DFT results

Crystal & Symmetry & Case & Functional & Result & experiment \\
\hline
B2 ScRu & - & - & PET-MAD-S 1.6 (machine-learned potential) & polycrystalline shear modulus in the Voigt-Reuss-Hill approximation 54.61 GPa; E_VRH 143.5 GPa; elastic stiffness c11 235.4 GPa; elastic stiffness c12 75.22 GPa; elastic stiffness c44 42.08 GPa; Hill-averaged Poisson ratio 0.314 & Young's modulus = 155 GPa (B2) \\
rock-salt CaSe & - & - & PET-OMAD-S (machine-learned potential) & polycrystalline shear modulus in the Voigt-Reuss-Hill approximation 32.33 GPa; E_VRH 79.14 GPa; elastic stiffness c11 111.3 GPa; elastic stiffness c12 16.00 GPa; elastic stiffness c44 24.83 GPa; Hill-averaged Poisson ratio 0.224 & - \\
CuBr & Fm-3m, cubic & - & GGA-PBEsol & polycrystalline shear modulus in the Voigt-Reuss-Hill approximation 15.61 GPa; E_VRH 43.44 GPa; elastic stiffness c11 89.75 GPa; elastic stiffness c12 55.21 GPa; elastic stiffness c44 14.59 GPa; frequency of the highest optical mode at Γ in the computed cell 146.1 cm⁻¹ & - \\
NbMoSiC & P-6m2, hexagonal & - & SevenNet-0 (machine-learned potential) & polycrystalline shear modulus in the Voigt-Reuss-Hill approximation 56.14 GPa; E_VRH 155.9 GPa; elastic stiffness c11 292.5 GPa; elastic stiffness c12 193.4 GPa; elastic stiffness c13 213.7 GPa; elastic stiffness c33 270.2 GPa & - \\
CaMg2Bi2 & P-3m1 & - & PET-OMAD-S (machine-learned potential) & polycrystalline shear modulus in the Voigt-Reuss-Hill approximation 23.87 GPa; E_VRH 58.47 GPa; elastic stiffness c11 68.32 GPa; elastic stiffness c12 22.65 GPa; elastic stiffness c13 19.00 GPa; elastic stiffness c33 61.59 GPa & - \\
Au & - & at 12 GPa & PET-OMAD-S (machine-learned potential) & polycrystalline shear modulus in the Voigt-Reuss-Hill approximation 29.75 GPa; E_VRH 85.48 GPa; elastic stiffness c11 246.6 GPa; elastic stiffness c12 213.5 GPa; elastic stiffness c44 44.05 GPa; Hill-averaged Poisson ratio 0.437 & Au (Fm-3m) at ambient pressure: shear modulus = 28 GPa (hard), Young's modulus = 80 GPa, C12 = 157 GPa (single crystal, 298 K, adiabatic), Poisson's ratio = 0.44 (293 K); Au (fcc, Fm-3m) at ambient pressure: C11 = 186 GPa, C44 = 42 GPa (298 K) \\
chalcopyrite CuGaTe2 & I-42d, tetragonal & - & PET-OMAD-S (machine-learned potential) & polycrystalline shear modulus in the Voigt-Reuss-Hill approximation 22.39 GPa; E_VRH 58.90 GPa; elastic stiffness c11 71.30 GPa; elastic stiffness c12 44.41 GPa; elastic stiffness c13 44.01 GPa; elastic stiffness c33 71.26 GPa & Young's modulus = 60.4 GPa (chalcopyrite, ultrasound) \\
Cs2SnI6 double perovskite & - & - & PET-MAD-S 1.6 (machine-learned potential) & polycrystalline shear modulus in the Voigt-Reuss-Hill approximation 4.47 GPa; E_VRH 11.69 GPa; elastic stiffness c11 12.63 GPa; elastic stiffness c12 8.73 GPa; elastic stiffness c44 7.72 GPa; Hill-averaged Poisson ratio 0.306 & - \\
ZrNi2Si2 & Fmmm & - & PET-OMAD-S (machine-learned potential) & polycrystalline shear modulus in the Voigt-Reuss-Hill approximation 67.25 GPa; E_VRH 177.9 GPa; frequency of the highest optical mode at Γ in the computed cell 492.1 cm⁻¹; Hill-averaged Poisson ratio 0.323; polycrystalline P-wave velocity 6.266 km s⁻¹; polycrystalline transverse sound velocity 3.204 km s⁻¹ & - \\
cubic SrF2 & Fm-3m & - & GGA-PBEsol & polycrystalline shear modulus in the Voigt-Reuss-Hill approximation 34.44 GPa; E_VRH 89.40 GPa; elastic stiffness c11 125.5 GPa; elastic stiffness c12 47.76 GPa; elastic stiffness c44 31.77 GPa; frequency of the highest optical mode at Γ in the computed cell 350.7 cm⁻¹ & shear modulus = 34.5 GPa, Young's modulus = 89 GPa, C11 = 121.6 GPa (300 K, ultrasonic pulse-echo), C12 = 43.05 GPa (fluorite, single crystal, 300 K, ultrasonic), C44 = 31 GPa (single crystal) \\
InGaAlP3 & P3m1, trigonal & - & PET-OMAD-S (machine-learned potential) & polycrystalline shear modulus in the Voigt-Reuss-Hill approximation 36.42 GPa; E_VRH 93.89 GPa; elastic stiffness c11 128.7 GPa; elastic stiffness c12 49.32 GPa; elastic stiffness c13 41.30 GPa; elastic stiffness c33 146.0 GPa & - \\
CsCl-type ScPd & - & - & PET-OMAD-S (machine-learned potential) & polycrystalline shear modulus in the Voigt-Reuss-Hill approximation 36.48 GPa; E_VRH 98.80 GPa; elastic stiffness c11 146.0 GPa; elastic stiffness c12 96.53 GPa; elastic stiffness c44 47.34 GPa; frequency of the highest optical mode at Γ in the computed cell 244.4 cm⁻¹ & - \\
rock-salt RbI & Fm-3m & - & LDA & polycrystalline shear modulus in the Voigt-Reuss-Hill approximation 6.43 GPa; E_VRH 16.80 GPa; elastic stiffness c11 37.65 GPa; elastic stiffness c12 2.85 GPa; elastic stiffness c44 2.80 GPa & shear modulus = 5 GPa, Young's modulus = 13 GPa (polycrystal, 298 K), C11 = 25.6 GPa (single crystal, 298 K, adiabatic), C12 = 3.6 GPa, C44 = 2.9 GPa (rock-salt, single crystal, 300 K) \\
NbMo5Pt2 & P-4m2, tetragonal & - & PET-OMat-S (machine-learned potential) & polycrystalline shear modulus in the Voigt-Reuss-Hill approximation 75.28 GPa; E_VRH 204.4 GPa; elastic stiffness c11 394.5 GPa; elastic stiffness c12 166.0 GPa; elastic stiffness c13 157.6 GPa; elastic stiffness c33 400.1 GPa & - \\
CuRh3 & Pm-3m, cubic & - & GGA-PBE & polycrystalline shear modulus in the Voigt-Reuss-Hill approximation 91.70 GPa; E_VRH 241.1 GPa; frequency of the highest optical mode at Γ in the computed cell 218.5 cm⁻¹; ΔH_mix from the Fm-3m end members Rh and Cu 99.96 meV/atom; Hill-averaged Poisson ratio 0.315; polycrystalline P-wave velocity 5.497 km s⁻¹ & - \\
TiAlCu2 & P4mm & - & EAM (force field) & polycrystalline shear modulus in the Voigt-Reuss-Hill approximation 25.40 GPa; E_VRH 69.37 GPa; elastic stiffness c11 115.8 GPa; elastic stiffness c12 66.57 GPa; elastic stiffness c13 82.83 GPa; elastic stiffness c33 86.20 GPa & - \\
LiBPbO4 & I-4, tetragonal & - & PET-OMat-S (machine-learned potential) & polycrystalline shear modulus in the Voigt-Reuss-Hill approximation 33.82 GPa; E_VRH 87.49 GPa; elastic stiffness c11 124.7 GPa; elastic stiffness c12 45.27 GPa; elastic stiffness c13 53.71 GPa; elastic stiffness c33 86.92 GPa & - \\
zinc-blende BP & F-43m, cubic & -1% uniaxial strain along [111] & GGA-PBEsol & polycrystalline shear modulus in the Voigt-Reuss-Hill approximation 165.1 GPa; E_VRH 376.6 GPa; energy relative to the unstrained structure 1.521 meV/atom; stress along the uniaxial loading direction (positive for tension) -4.196 GPa; Hill-averaged Poisson ratio 0.140 & unstrained BP (F-43m): shear modulus = 136 GPa, Young's modulus = 362 GPa (polycrystal, nanoindentation), Poisson's ratio = 0.19 \\
ordered Zr0.5Hf0.5C & P4/mmm, tetragonal & on the lattice of ZrTaC2 & PET-OMat-S (machine-learned potential) & polycrystalline shear modulus in the Voigt-Reuss-Hill approximation 189.2 GPa; E_VRH 464.7 GPa; elastic stiffness c11 522.2 GPa; elastic stiffness c12 200.0 GPa; elastic stiffness c13 125.9 GPa; elastic stiffness c33 619.2 GPa & - \\
wurtzite BeO & P6_3mc, hexagonal & at 12 GPa & PET-OMAD-S (machine-learned potential) & polycrystalline shear modulus in the Voigt-Reuss-Hill approximation 154.2 GPa; E_VRH 386.4 GPa; elastic stiffness c11 482.0 GPa; elastic stiffness c12 174.0 GPa; elastic stiffness c13 117.9 GPa; elastic stiffness c33 565.0 GPa & BeO (P63mc) at ambient pressure: Young's modulus = 380 GPa (reference value at or below room temperature); BeO (bromellite, P63mc) at ambient pressure: C11 = 470 GPa (298 K), C12 = 126.5 GPa (single crystal), C33 = 491.6 GPa (single crystal); BeO (hexagonal, P63mc) at ambient pressure: C13 = 88.48 GPa (single crystal, 298 K); BeO (wurtzite, P63mc) at ambient pressure: shear modulus = 167 GPa \\
ordered Sc0.5In0.5N & P-4m2, tetragonal & - & PET-OMAD-S (machine-learned potential) & polycrystalline shear modulus in the Voigt-Reuss-Hill approximation 43.15 GPa; E_VRH 117.1 GPa; elastic stiffness c11 219.3 GPa; elastic stiffness c12 75.44 GPa; elastic stiffness c13 116.2 GPa; elastic stiffness c33 173.9 GPa & - \\
ZrIn3N4 & Pm-3m, cubic & - & PET-OMAD-S (machine-learned potential) & polycrystalline shear modulus in the Voigt-Reuss-Hill approximation 91.41 GPa; E_VRH 233.3 GPa; frequency of the highest optical mode at Γ in the computed cell 465.4 cm⁻¹; alloy formation enthalpy from the Fm-3m parent compounds ZrN and InN 114.7 meV/atom; Hill-averaged Poisson ratio 0.276; polycrystalline P-wave velocity 6.040 km s⁻¹ & - \\
GaAl2PSb2 & P3m1, trigonal & - & GGA-PBEsol & polycrystalline shear modulus in the Voigt-Reuss-Hill approximation 33.23 GPa; E_VRH 84.28 GPa; elastic stiffness c11 109.6 GPa; elastic stiffness c12 38.32 GPa; elastic stiffness c13 32.20 GPa; elastic stiffness c33 120.2 GPa & - \\
SrSi & Cmcm & - & PET-OMAD-S (machine-learned potential) & polycrystalline shear modulus in the Voigt-Reuss-Hill approximation 28.16 GPa; E_VRH 69.30 GPa; Hill-averaged Poisson ratio 0.231; polycrystalline P-wave velocity 4.730 km s⁻¹; polycrystalline transverse sound velocity 2.799 km s⁻¹; elastic Debye temperature θ_D 308.7 K & - \\
LuCu2Si2 & I4/mmm, tetragonal & - & PET-OMAD-S (machine-learned potential) & polycrystalline shear modulus in the Voigt-Reuss-Hill approximation 58.69 GPa; E_VRH 151.1 GPa; elastic stiffness c11 187.6 GPa; elastic stiffness c12 61.09 GPa; elastic stiffness c13 94.74 GPa; elastic stiffness c33 197.2 GPa & - \\
ordered Sn0.25Si0.75 & P-4m2, tetragonal & - & GGA-PBEsol & polycrystalline shear modulus in the Voigt-Reuss-Hill approximation 46.93 GPa; E_VRH 116.8 GPa; elastic stiffness c11 146.7 GPa; elastic stiffness c12 29.25 GPa; elastic stiffness c13 52.56 GPa; elastic stiffness c33 122.7 GPa & - \\
ordered Si0.5Ge0.25Sn0.25 & P-4m2, tetragonal & -0.5% biaxial strain in the (001) plane & GGA-PBEsol & polycrystalline shear modulus in the Voigt-Reuss-Hill approximation 45.89 GPa; E_VRH 113.4 GPa; elastic stiffness c11 139.9 GPa; elastic stiffness c12 24.98 GPa; elastic stiffness c13 48.74 GPa; elastic stiffness c33 119.9 GPa & - \\
ordered Sn0.5Ge0.25Si0.25 & P-4m2, tetragonal & - & SevenNet-l3i5 (machine-learned potential) & polycrystalline shear modulus in the Voigt-Reuss-Hill approximation 22.86 GPa; E_VRH 60.28 GPa; elastic stiffness c11 88.30 GPa; elastic stiffness c12 35.51 GPa; elastic stiffness c13 42.62 GPa; elastic stiffness c33 80.46 GPa & - \\
Ta3MoC2 & P3m1, trigonal & - & PET-MAD-S 1.6 (machine-learned potential) & polycrystalline shear modulus in the Voigt-Reuss-Hill approximation 109.7 GPa; E_VRH 286.2 GPa; elastic stiffness c11 413.7 GPa; elastic stiffness c12 134.1 GPa; elastic stiffness c13 164.8 GPa; elastic stiffness c33 450.1 GPa & - \\
IrAgCu2 & P3m1 & - & PET-OMAD-S (machine-learned potential) & polycrystalline shear modulus in the Voigt-Reuss-Hill approximation 63.63 GPa; E_VRH 171.1 GPa; elastic stiffness c11 310.5 GPa; elastic stiffness c12 167.8 GPa; elastic stiffness c13 108.3 GPa; elastic stiffness c33 275.3 GPa & - \\
MoCu2Al & F-43m, cubic & - & MACE-MPA-0 (machine-learned potential) & polycrystalline shear modulus in the Voigt-Reuss-Hill approximation 30.23 GPa; E_VRH 85.40 GPa; elastic stiffness c11 168.1 GPa; elastic stiffness c12 159.4 GPa; elastic stiffness c44 81.13 GPa; Hill-averaged Poisson ratio 0.412 & - \\
ordered Sc0.5Al0.5N & P3m1, trigonal & - & GGA-PBE & polycrystalline shear modulus in the Voigt-Reuss-Hill approximation 64.47 GPa; E_VRH 170.0 GPa; elastic stiffness c11 261.7 GPa; elastic stiffness c12 115.5 GPa; elastic stiffness c13 121.1 GPa & - \\